| Formula | Space group | Case | Functional | Remark | Computed band-gap energy [eV] | measured |
|---|---|---|---|---|---|---|
| YBiSbO4Br | No. 139 | - | PBEsol | - | 0.86 | - |
| α-quartz germania | No. 152 | (0001)-oriented surface, 5.6 Å thick | HSE06@PBE | - | 3.92 | bulk GeO2 (hexagonal, quartz type, P3121): band gap = 6.6 eV |
| Nb2RuPt | No. 123 | - | r2SCAN | - | 0.00 | - |
| antifluorite Li2Te | Fm-3m | (110) surface, 11.5 Å film | HSE06@PBE | - | 3.33 | - |
| wurtzite aluminum arsenide | No. 186 | (11-20)-oriented surface, 10.0 Å thick | PBE0@PBE | - | 2.85 | bulk AlAs (F-43m): band gap = 2.16 eV |
| In6AlGaSe8 | No. 111 | - | HSE06 | doubtful: the step to a band edge, which was taken from another method's bands, may not hold here | 0.00 | - |
| CdSnS2 | R3m | sheet, 1 layer | PBE0@PBE | - | 2.38 | - |
| LaAu2 | - | (110)-oriented slab, around 8 angstroms thick, outermost gold swapped out for palladium | r2SCAN | - | 0.00 | - |
| A15 Nb3Pb | - | - | PBEsol | - | 0.00 | band gap = 0 eV (A15, a metal, no gap) |
| magnesium sulfide | - | (001)-oriented slab, around 10 angstroms thick, outermost magnesium swapped out for zinc | HSE06@PBE | - | 1.20 | - |
| In2Al2Se3Te3 | No. 6 | two-dimensional crystal, 2-layer slab | PBE+D3(BJ) | - | 0.00 | - |
| Ni6AlSb | No. 25 | - | SCAN | - | 0.00 | - |
| SiH | No. 164 | two-dimensional crystal, 5-layer slab | PBE0@PBE | doubtful: differences from other cells or methods may come from unequal k-meshes, smearings or other settings | 3.45 | - |
| AlGa3O6 | No. 8 | - | GLLB-SC | - | 4.80 | Al0.5Ga1.5O3 (alloy, monoclinic beta, C2/m): band gap = 5.15 eV (film, XPS energy loss onset) |
| Sr3Zn6Sb2As4 | No. 12 | - | PBEsol | doubtful: the gap is so narrow that the bands may be crossed or inverted | 0.05 | - |
| LiBGeO4 | No. 82 | (100)-oriented surface, 9.1 Å thick | HSE06@PBE | - | 5.07 | - |
| RuSbS | No. 14 | - | HSE06 | - | 1.69 | - |
| w-boron nitride | No. 186 | (10-10)-oriented surface, 4.4 Å thick | HSE06@PBE | - | 5.54 | bulk BN (hexagonal, P63/mmc): band gap = 5.95 eV (single crystal, direct, estimated from experiment) |
| Si3As3N | No. 176 | (0001)-oriented surface, 9.6 Å thick | PBE+D3 | - | 1.11 | - |
| 2H-tungsten ditelluride | - | two-dimensional crystal, 1L nanosheet | HSE06@PBE | - | 1.53 | WTe2 (1T' monolayer, Pmn21): band gap = 0.06 eV (monolayer, film, ARPES) |
| Sn3GeS4 | - | two-dimensional crystal | HSE06 | - | 2.20 | - |
| Si2SnGe | No. 8 | - | r²SCANh | - | 0.98 | - |
| In3GaSe3S | No. 6 | - | HSE06@PBE | - | 1.05 | - |
| InGaS3 | R3c | (11-20) surface, 12.7 Å film | PBEsol | - | 1.41 | bulk InGaS3 (P61): band gap = 2.73 eV (imaging spectroscopic ellipsometry) |